crystal; symmetry; functional; volume per atom [Å3/atom]; observed
hexagonal Hf₂ZrW₃N₆; P-6; PBEsol; 11; -
rocksalt PbTe; -; PBEsol; 33; volume 33.61 Å³/atom (298 K, diffraction)